Computed values

Within LDA, Ti3N2O3 [Cmc2_1] (remark: doubtful: it includes the strain energy of another functional's geometry) is found to have a formation energy of -2.7 eV per atom.
Experiment gives ZrN (Fm-3m) a formation enthalpy of -365.5 kJ/mol (298 K). Within SCAN, ZrN [P6_3/mmc] (remark: doubtful: it includes the strain energy of another functional's geometry) is found to have a formation energy of -2.0 eV per atom.
In the lab, Cu3Se2 (P-421m) shows a formation enthalpy of -96.8 kJ/mol (298 K). Cu3Se2 [P4mm] was studied in SCAN (remark: doubtful: it includes the strain energy of another functional's geometry), where its formation energy equals -0.1 eV per atom.
MoNiP2 [P-3m1] was studied in PET-OMat-S (machine-learned potential), where its formation energy equals -0.5 eV per atom.
Within r²SCAN, Ge2TiSnO6 [R3m] (remark: doubtful: it includes the strain energy of another functional's geometry) is found to have a formation energy of -1.9 eV per atom.
Within r²SCAN, Ru3Co2NiAl6 [Cmmm] is found to have a formation energy of -0.7 eV per atom.
Within LDA, MoReSSe3 [P3m1] is found to have a formation energy of -0.5 eV per atom.
VReS2Se2 [P3m1] was studied in PBE+D3(BJ), where its formation energy equals -0.6 eV per atom.
Within GGA-PBE, TlNaNiF4 [I4mm] (remark: doubtful: it includes the strain energy of another functional's geometry) is found to have a formation energy of -1.9 eV per atom.
Within GGA-PBEsol, LaPdCu4 [R3m] is found to have a formation energy of -0.2 eV per atom.
ordered In0.5Al0.5N [P3m1] was studied in LDA (remark: doubtful: it includes the strain energy of another functional's geometry), where its formation energy equals -0.8 eV per atom.
Within r²SCAN, In2TeO [Ima2] is found to have a formation energy of -0.7 eV per atom.
BaPtSn [P-6m2] was studied in GGA-PBE, where its formation energy equals -0.7 eV per atom.
RuIrSi2 [P21] was studied in GGA-PBEsol, where its formation energy equals -0.6 eV per atom.
In experiments on AlSb (zincblende, F-43m), the formation enthalpy is -0.261 eV/atom (298.15 K). AlSb [P-6m2] was studied in LDA, where its formation energy equals 0.2 eV per atom.
Within rSCAN, Nb3Al5 [Pmmm] (remark: doubtful: it includes the strain energy of another functional's geometry) is found to have a formation energy of -0.4 eV per atom.
Within LDA, SrBaHfSnO6 [P4/mmm] (remark: doubtful: it includes the strain energy of another functional's geometry) is found to have a formation energy of -3.1 eV per atom.
Within r²SCAN, Cd3Hg2S2Te3 [Cm] (remark: doubtful: it includes the strain energy of another functional's geometry) is found to have a formation energy of -0.4 eV per atom.
AlNbO4 [Cmmm] was studied in LDA, where its formation energy equals -3.2 eV per atom.
Within GGA-PBE, RbMg4ScAs4 [P2/m] (remark: doubtful: it includes the strain energy of another functional's geometry) is found to have a formation energy of -0.7 eV per atom.
ordered Na0.5Rb0.5Au [Fm-3m] was studied in rev-vdW-DF2, where its formation energy equals -0.1 eV per atom.
Within RPBE, thiospinel NiCo2S4 is found to have a formation energy of -0.4 eV per atom.
An isolated sheet of GeSb2Se2Te2 was studied in PET-OMat-S (machine-learned potential), where its formation energy equals -0.2 eV per atom.
In the lab, SiO2 (alpha, P3121) shows a formation enthalpy of -910.94 kJ/mol (298 K). high quartz (SiO2) was studied in r²SCAN (remark: doubtful: it includes the strain energy of another functional's geometry), where its formation energy equals -3.0 eV per atom.
An isolated sheet of ordered Bi2S0.5Se2.5 was studied in GGA-PBEsol, where its formation energy equals -0.4 eV per atom.
Within GGA-PBEsol, CoSb6Se2 [P-62m] is found to have a formation energy of 0.1 eV per atom.
Ta3Ir2Co6Al [Cm] was studied in PET-OMat-S (machine-learned potential), where its formation energy equals -0.3 eV per atom.
As measured, PtSi (Pnma) has a formation enthalpy of -120 kJ/mol (298.15 K). PtSi [P6_3/mmc] was studied in GGA-PBE (remark: doubtful: it includes the strain energy of another functional's geometry), where its formation energy equals -0.5 eV per atom.
CaCuOTe [Cmcm] was studied in MACE-MPA-0 (machine-learned potential), where its formation energy equals -1.3 eV per atom.
Si2Ge2SSe7 [Cm] was studied in rev-vdW-DF2, where its formation energy equals -0.2 eV per atom.
LaNbO4 [P-4m2] was studied in LDA, where its formation energy equals -3.3 eV per atom.
Within GGA-PBEsol, Li2InAlS4 [I-4] is found to have a formation energy of -1.1 eV per atom.